- Sc₂TiRh₅B₂ in P4/mbm, tetragonal, C substituting for B, sublattice concentration 1/8: DFT-r2SCAN cell parameter a 9.259 Å, c-axis lattice parameter 3.120 Å, average distance from the dopant site to its 6 nearest neighbors 2.183 Å, ΔV/V (per-atom volumes) -0.124 %
- WP₂ in C2/m, monoclinic, Sn substituting for P (8-fold site), sublattice concentration 1/24: DFT-r2SCAN cell parameter a 8.593 Å, b lattice parameter 3.210 Å, c-axis lattice parameter 7.483 Å, average distance from the dopant site to its 8 nearest neighbors 2.765 Å, ΔV/V (per-atom volumes) 1.808 %
- Co₂B in I4/mcm, tetragonal, Hf substituting for Co, sublattice concentration 1/16: DFT-PBEsol cell parameter a 4.974 Å, c-axis lattice parameter 4.264 Å, average distance from the dopant site to its 15 nearest neighbors 2.541 Å, ΔV/V (per-atom volumes) 4.882 %
- MgLa₉Sn₂ in P4/mmm, tetragonal: DFT-r2SCAN cell parameter a 5.081 Å, c-axis lattice parameter 15.14 Å
- MnP-type PtSi, Ag substituting for Pt, sublattice concentration 1/16: DFT-r2SCAN (remark: doubtful: the k-mesh, or the interpolation on it, may be too coarse) cell parameter a 5.626 Å, b lattice parameter 3.619 Å, c-axis lattice parameter 5.964 Å
- BAl₄PAs₄ in Cm, monoclinic: DFT-r2SCAN cell parameter a 6.700 Å, b lattice parameter 3.870 Å, c-axis lattice parameter 16.07 Å, volumetric mass density 3.616 g cm⁻³, mean nearest-neighbour distance 2.320 Å, ⟨dNN⟩ for As 2.304 Å
- B1 CdO, As substituting for Cd, sublattice concentration 1/16: DFT-r2SCAN cell parameter a 4.736 Å, average distance from the dopant site to its 6 nearest neighbors 2.295 Å, ΔV/V (per-atom volumes) 1.901 %
- ZrS₃ in P2₁/m, monoclinic: r2SCAN+D3(BJ) cell parameter a 5.135 Å, b lattice parameter 3.632 Å, c-axis lattice parameter 8.983 Å, volumetric mass density 3.744 g cm⁻³, mean nearest-neighbour distance 2.332 Å, interaxial angle β in the conventional cell 97.27 deg; vs lab value: a = 5.12, b = 3.62, c = 8.98 Å (powder X-ray diffraction, on the paper's own axes), density = 3.66 g/cm³ (monoclinic, 298 K)
- NbRuAl₂ in P4/mmm, tetragonal, Cd substituting for Al, 25% Cd-doped: DFT-r2SCAN cell parameter a 3.019 Å, c-axis lattice parameter 6.879 Å, average distance from the dopant site to its 13 nearest neighbors 2.898 Å, ΔV/V (per-atom volumes) 4.638 %
- Cd₃ZnSe₄ in Pmm2, orthorhombic, Mg substituting for Zn, sublattice concentration 1/4: DFT-r2SCAN cell parameter a 4.256 Å, b lattice parameter 8.536 Å, c-axis lattice parameter 6.040 Å, average distance from the dopant site to its 4 nearest neighbors 2.580 Å, ΔV/V (per-atom volumes) 0.904 %
- V₈Ru in I4/mmm, tetragonal, Cr substituting for vanadium (next to 2 Ru and 6 V), sublattice concentration 1/24: DFT-r2SCAN cell parameter a 8.920 Å, c-axis lattice parameter 2.968 Å, average distance from the dopant site to its 8 nearest neighbors 2.550 Å, ΔV/V (per-atom volumes) -0.609 %
- Ag9Ge2O8I in C2/m, N substituting for O (site 3 of 3), 1 in 16: DFT-r2SCAN cell parameter a 17.47 Å, b lattice parameter 6.904 Å, c-axis lattice parameter 5.721 Å, average distance from the dopant atom to the nearest neighboring atom 1.817 Å, ΔV/V (per-atom volumes) 0.125 %
- Nb₂Mn₃Ge in R-3m, rhombohedral: DFT-r2SCAN cell parameter a 4.935 Å, c-axis lattice parameter 12.09 Å
- AgCuGa in P-6m2, hexagonal: DFT-r2SCAN cell parameter a 4.288 Å, c-axis lattice parameter 2.796 Å
- CdZnO₂ in I-42d, tetragonal, Cu substituting for Zn, sublattice concentration 1/8: DFT-r2SCAN cell parameter a 4.834 Å, c-axis lattice parameter 9.454 Å, average distance from the dopant site to its 4 nearest neighbors 1.963 Å, ΔV/V (per-atom volumes) -0.114 %
- InAlSe₂ in P-1, triclinic: DFT-PBEsol cell parameter a 6.141 Å, b lattice parameter 6.292 Å, c-axis lattice parameter 6.855 Å, volumetric mass density 4.814 g cm⁻³, mean nearest-neighbour distance 2.563 Å, shortest nearest-neighbor distance 2.404 Å
- MoSi2-type Ti₂Pd in I4/mmm, tetragonal, Re substituting for Pd, sublattice concentration 1/9: DFT-r2SCAN cell parameter a 3.096 Å, c-axis lattice parameter 9.925 Å, average distance from the dopant site to its 8 nearest neighbors 2.690 Å, ΔV/V (per-atom volumes) -0.430 %
- Y₃Si₂ in P4/mbm, tetragonal, La substituting for Y (4-fold site), sublattice concentration 1/18: DFT-PBEsol cell parameter a 7.468 Å, c-axis lattice parameter 4.145 Å, average distance from the dopant site to its 4 nearest neighbors 3.068 Å, ΔV/V (per-atom volumes) 0.656 %
- B1 ScS, O substituting for S, sublattice concentration 1/16: DFT-r2SCAN cell parameter a 5.172 Å, average distance from the dopant site to its 6 nearest neighbors 2.367 Å, ΔV/V (per-atom volumes) -2.170 %
- CaZnSn in F-43m, Cd substituting for Sn, 1 in 8: DFT-r2SCAN cell parameter a 6.677 Å, average distance from the dopant site to its 4 nearest neighbors 2.866 Å, ΔV/V (per-atom volumes) 0.757 %
- Ti3Ni in Pm-3n, Mo substituting for Ti, 1 in 24: DFT-r2SCAN cell parameter a 4.912 Å, average distance from the dopant site to its 14 nearest neighbors 2.844 Å, ΔV/V (per-atom volumes) -0.289 %
- Ta₂Mo₂S₅Se₃ in P3m1, trigonal, Sc substituting for Ta (next to 3 S and 3 Se), sublattice concentration 1/6: r2SCAN+D3(BJ) cell parameter a 3.315 Å, c-axis lattice parameter 25.00 Å, average distance from the dopant site to its 6 nearest neighbors 2.584 Å, ΔV/V (per-atom volumes) 1.070 %
- W₃Cu₂Al₄ in C2/m, monoclinic: DFT-r2SCAN cell parameter a 9.178 Å, b lattice parameter 4.298 Å, c-axis lattice parameter 7.900 Å, volumetric mass density 10.18 g cm⁻³, mean nearest-neighbour distance 2.510 Å, interaxial angle β in the conventional cell 124.5 deg
- rock-salt ZnO in Fm-3m, cubic, Ge substituting for Zn, sublattice concentration 1/16: DFT-r2SCAN cell parameter a 4.309 Å, average distance from the dopant site to its 6 nearest neighbors 2.249 Å, ΔV/V (per-atom volumes) 2.328 %
- Zr₆ZnN in P-1, triclinic, Hf substituting for Zr (13-fold site), sublattice concentration 1/18: DFT-r2SCAN cell parameter a 5.092 Å, b lattice parameter 5.768 Å, c-axis lattice parameter 5.927 Å, average distance from the dopant atom to the nearest neighboring atom 2.213 Å, ΔV/V (per-atom volumes) -0.259 %
- chalcopyrite CuGaS₂, Na substituting for Cu, sublattice concentration 1/10: DFT-r2SCAN cell parameter a 5.369 Å, c-axis lattice parameter 10.53 Å, average distance from the dopant site to its 4 nearest neighbors 2.566 Å, ΔV/V (per-atom volumes) 2.121 %
- Ge₉S₉AsSe₈, sheet, intermediate pair configuration: DFT-r2SCAN cell parameter a 20.69 Å, b lattice parameter 22.31 Å, thickness excluding van der Waals radii 3.360 Å, minimum As–As separation 4.026 Å
- TaWS₃Se in Pm, monoclinic, Sb substituting for S (site 6 of 6), sublattice concentration 1/12: r2SCAN+D3(BJ) cell parameter a 5.689 Å, b lattice parameter 3.266 Å, c-axis lattice parameter 12.63 Å, average distance from the dopant site to its 3 nearest neighbors 2.863 Å, ΔV/V (per-atom volumes) 1.331 %
- Ti₃CN₂ in P4/nmm, tetragonal: DFT-r2SCAN cell parameter a 3.013 Å, c-axis lattice parameter 12.81 Å
- Cd₃Zn₂S₅ in R3m, rhombohedral, P substituting for S (site 5 of 5), 5% P-doped: DFT-PBEsol cell parameter a 3.973 Å, c-axis lattice parameter 49.17 Å, average distance from the dopant site to its 4 nearest neighbors 2.372 Å, ΔV/V (per-atom volumes) -0.091 %
- CaMg₂Cu₂ in I4/mmm, tetragonal: DFT-r2SCAN cell parameter a 4.196 Å, c-axis lattice parameter 11.61 Å
- LaYO₂ in R-3m, rhombohedral, Sc substituting for Y, sublattice concentration 1/7: DFT-PBEsol cell parameter a 3.817 Å, c-axis lattice parameter 19.15 Å, average distance from the dopant site to its 2 nearest neighbors 2.001 Å, ΔV/V (per-atom volumes) -0.960 %